DFT results

* C26H16Te2 (space group P21/c): r2SCAN+D3(BJ) volume per atom 10.8 Å³/atom
* MnPt6Ni5 intermetallic (space group Immm): DFT-r2SCAN volume per atom 13.4 Å³/atom
* WRu5Al4 intermetallic (space group P4/mmm): DFT-HSE06 volume per atom 13.5 Å³/atom
* platinum bismuth antimonide Pt16BiSb (space group C2/m): HSEsol volume per atom 15.5 Å³/atom
* sodium lithium actinium phosphide NaLi2AcP2 (space group P-3m1), -1.6% uniaxial strain parallel to [0001]: PET-OMat-S (machine-learned potential) volume per atom 20.1 Å³/atom
* PtCu3Al6 intermetallic (space group P3m1), under biaxial strain of +2.4% in the (0001) plane: DFT-PBEsol volume per atom 15.5 Å³/atom
* 15R-SiC (space group R3m), -0.8% uniaxial strain along [1-100]: GFN1-xTB (tight binding) volume per atom 11.2 Å³/atom; vs experiment: unstrained SiC (P3m1): volume = 10.34 Å³/atom (diffraction)
* Sr2Ba2Se3Te (space group I4/mmm), pressure: 6 GPa: DFT-PBEsol volume per atom 30.8 Å³/atom
* Ge2SiN4 (space group I-42d), -1% uniaxial strain parallel to [001]: PET-OMAD-S (machine-learned potential) volume per atom 10.7 Å³/atom
* CoPt2Cu intermetallic (space group P4/mmm): DFT-PBEsol volume per atom 13.1 Å³/atom
* PdNiSn4 intermetallic (space group P4/mmm), +0.75% uniaxial strain parallel to [001]: DFT-r2SCAN volume per atom 21.5 Å³/atom
* C18H14O2Se2 (space group P-1), at 4 GPa: BEEF-vdW volume per atom 9.6 Å³/atom
* indium sulfide In3S4 (space group Fd-3m): DFT (LDA) volume per atom 23.1 Å³/atom; vs experiment: volume = 22.02 Å³/atom (diffraction)
* hafnium nickel arsenide Hf4NiAs (space group P4/mcc): DFT-PBEsol volume per atom 18.1 Å³/atom
* TaFeLaBaO6 (space group I-4), -2.4% uniaxial strain parallel to [100]: PET-OMat-S (machine-learned potential) volume per atom 13.6 Å³/atom
* barium ruthenium cadmium nitride Ba2RuCdN (space group P4/mmm): DFT-PBEsol volume per atom 24.9 Å³/atom